First-principles data

crystal	space group	case	observed	functional	remark	result
Ta5W2C7	R-3m, no. 166	-	-	r2SCAN meta-GGA	-	unit-cell parameter a 3.137 angstrom; c 53.73 angstrom; density ρ 14.76 g cm⁻³; mean nearest-neighbor separation 2.204 angstrom; shortest bond length from C to its first coordination sphere 2.160 angstrom; longest C–X distance (X = first-shell neighbor) 2.241 angstrom
chalcopyrite magnesium silicon nitride	-	-0.8% uniaxial strain parallel to [001]	unstrained MgSiN2 (Pna21): density = 3.12 g/cm³ (X-ray density, X-ray powder diffraction)	DFT (PBE)	-	unit-cell parameter a 4.642 angstrom; c 8.017 angstrom; density ρ 3.091 g cm⁻³; mean nearest-neighbor separation 1.850 angstrom; shortest bond length from N to its first coordination sphere 1.763 angstrom; longest N–X distance (X = first-shell neighbor) 1.763 angstrom
BiFeO3	R3m	-	BiFeO3 (rhombohedral R3c): density = 8.33 g/cm³ (powder, X-ray density, XRD Rietveld)	DFT (PBEsol)	-	unit-cell parameter a 5.437 angstrom; c 6.894 angstrom; density ρ 8.831 g cm⁻³; mean nearest-neighbor separation 1.989 angstrom
TaPdSi4	F222, no. 22	under 20 GPa pressure	-	DFT (PBEsol)	-	unit-cell parameter a 4.543 angstrom; length of lattice vector b 7.742 angstrom; c 8.892 angstrom; density ρ 8.490 g cm⁻³; mean nearest-neighbor separation 2.542 angstrom; mean bond length between the Ta site and its 10 nearest neighbours 2.595 angstrom
TaNbO5	Pm, no. 6	under 12 GPa pressure	-	DFT-LDA	-	unit-cell parameter a 3.646 angstrom; c 6.444 angstrom; density ρ 7.326 g cm⁻³
Fe2SSe	C222	-	-	DFT (PBE)	-	unit-cell parameter a 5.383 angstrom; length of lattice vector b 5.453 angstrom; c 5.139 angstrom; density ρ 4.903 g cm⁻³; mean nearest-neighbor separation 2.269 angstrom
zinc-blende Si0.5Ge0.5	-	-	-	DFT (PBEsol)	-	unit-cell parameter a 5.539 angstrom; density ρ 3.937 g cm⁻³; mean nearest-neighbor separation 2.398 angstrom; shortest bond length from Si to its first coordination sphere 2.398 angstrom; longest Si–X distance (X = first-shell neighbor) 2.398 angstrom
Sr2BiTaO6	R-3, no. 148	-	-	DFT (PBEsol)	-	unit-cell parameter a 5.994 angstrom; c 14.19 angstrom; density ρ 7.463 g cm⁻³; mean nearest-neighbor separation 2.125 angstrom
PtCoB2	I-4m2	+1% biaxial strain in the (001) plane	-	DFT (PBE)	-	unit-cell parameter a 3.200 angstrom; c 14.82 angstrom; density ρ 12.07 g cm⁻³; mean nearest-neighbor separation 1.996 angstrom; shortest bond length from Pt to its first coordination sphere 2.302 angstrom; longest Pt–X distance (X = first-shell neighbor) 2.808 angstrom
NiFePBr	-	freestanding sheet, in-plane uniaxial ε = -0.8%, ⊥ shortest lattice translation	-	DFT (PBEsol)	-	unit-cell parameter a 3.477 angstrom; length of lattice vector b 3.679 angstrom; mean nearest-neighbor separation 2.193 angstrom; separation of the outermost nuclei along the surface normal 2.792 angstrom; shortest bond length from Fe to its first coordination sphere 2.160 angstrom; longest Fe–X distance (X = first-shell neighbor) 2.542 angstrom
YSc4GaN6	P4mm	-2% uniaxial strain along [001]	-	DFT (PBEsol)	-	unit-cell parameter a 3.207 angstrom; c 13.40 angstrom; density ρ 5.089 g cm⁻³; mean nearest-neighbor separation 2.154 angstrom; shortest bond length from N to its first coordination sphere 2.038 angstrom; longest N–X distance (X = first-shell neighbor) 2.431 angstrom
Co2PdNi	Cmmm, no. 65	-	-	DFT (PBEsol)	-	unit-cell parameter a 5.017 angstrom; length of lattice vector b 7.280 angstrom; c 2.540 angstrom; density ρ 10.13 g cm⁻³; mean nearest-neighbor separation 2.508 angstrom
InSn5	F222	-2% biaxial strain in the (001) plane	-	DFT (PBE)	-	unit-cell parameter a 3.163 angstrom; length of lattice vector b 8.189 angstrom; c 25.68 angstrom; density ρ 7.074 g cm⁻³; mean nearest-neighbor separation 3.056 angstrom; shortest bond length from In to its first coordination sphere 3.082 angstrom
Cu6SeS5	P3m1, no. 156	-	-	DFT (PBE)	-	unit-cell parameter a 3.834 angstrom; c 16.72 angstrom; density ρ 4.839 g cm⁻³; mean nearest-neighbor separation 2.242 angstrom; shortest bond length from Cu to its first coordination sphere 2.214 angstrom; longest Cu–X distance (X = first-shell neighbor) 2.387 angstrom
Ti4Hf4CN7	Amm2, no. 38	under 20 GPa pressure	-	DFT (PBEsol)	-	unit-cell parameter a 4.291 angstrom; length of lattice vector b 8.580 angstrom; c 8.582 angstrom; density ρ 10.67 g cm⁻³; mean nearest-neighbor separation 2.109 angstrom; shortest bond length from Hf to its first coordination sphere 2.119 angstrom
ordered Hf0.25Ti0.75O2	C2/m, no. 12	(100) biaxial strain, ε = +3%	-	DFT (PBEsol)	-	unit-cell parameter a 8.928 angstrom; length of lattice vector b 6.209 angstrom; c 4.793 angstrom; density ρ 5.626 g cm⁻³; mean nearest-neighbor separation 1.984 angstrom; shortest bond length from Ti to its first coordination sphere 1.963 angstrom
Ge3C	P3m1	-	-	DFT (PBE)	-	unit-cell parameter a 3.639 angstrom; c 6.172 angstrom; density ρ 5.392 g cm⁻³; mean nearest-neighbor separation 2.146 angstrom; shortest bond length from Ge to its first coordination sphere 2.021 angstrom; longest Ge–X distance (X = first-shell neighbor) 2.486 angstrom
W2Mo	Cmme, no. 67	(001) biaxial strain, ε = +3.6%	-	r2SCAN meta-GGA	-	unit-cell parameter a 3.282 angstrom; length of lattice vector b 4.654 angstrom; c 13.01 angstrom; density ρ 15.49 g cm⁻³; mean nearest-neighbor separation 2.717 angstrom; shortest bond length from W to its first coordination sphere 2.715 angstrom
SnPbSTe	Pmn21, no. 31	-	-	rev-vdW-DF2	-	unit-cell parameter a 4.331 angstrom; length of lattice vector b 12.01 angstrom; c 4.545 angstrom; density ρ 6.823 g cm⁻³; mean nearest-neighbor separation 2.834 angstrom; shortest bond length from Pb to its first coordination sphere 2.702 angstrom
manganese monotelluride	P63/mmc, no. 194	(0001) biaxial strain, ε = +2%	unstrained MnTe (NiAs type, P63/mmc): a = 4.12, c = 6.7 Å (composition may deviate from nominal); unstrained MnTe (hexagonal, P63/mmc): density = 6 g/cm³ (298 K)	DFT (PBEsol)	-	unit-cell parameter a 4.050 angstrom; density ρ 7.007 g cm⁻³; mean nearest-neighbor separation 2.790 angstrom; shortest bond length from Mn to its first coordination sphere 2.790 angstrom; relative change in the (0001) interplanar spacing -1.614 %
VSSe	P-6m2, no. 187	-	-	PBE+D3(BJ)	-	unit-cell parameter a 3.216 angstrom; c 11.90 angstrom; density ρ 5.049 g cm⁻³; mean nearest-neighbor separation 2.413 angstrom; shortest bond length from S to its first coordination sphere 2.363 angstrom; longest S–X distance (X = first-shell neighbor) 2.363 angstrom
Ba3SnO4	-	freestanding sheet, uniaxial strain εxx = +1%, x ∥ shortest lattice vector	-	DFT (PBEsol)	doubtful	unit-cell parameter a 4.725 angstrom
Eu2Ir3Ga9	Cmcm, no. 63	-	-	PBE+U	-	unit-cell parameter a 13.15 angstrom; length of lattice vector b 7.689 angstrom; c 9.845 angstrom
CaPd5	P6/mmm, no. 191	-	a = 5.147, c = 4.224 Å (diffraction)	DFT (PBEsol)	-	unit-cell parameter a 5.257 angstrom; c 4.385 angstrom; density ρ 9.053 g cm⁻³; mean nearest-neighbor separation 2.709 angstrom; shortest bond length from Ca to its first coordination sphere 3.035 angstrom; longest Ca–X distance (X = first-shell neighbor) 3.423 angstrom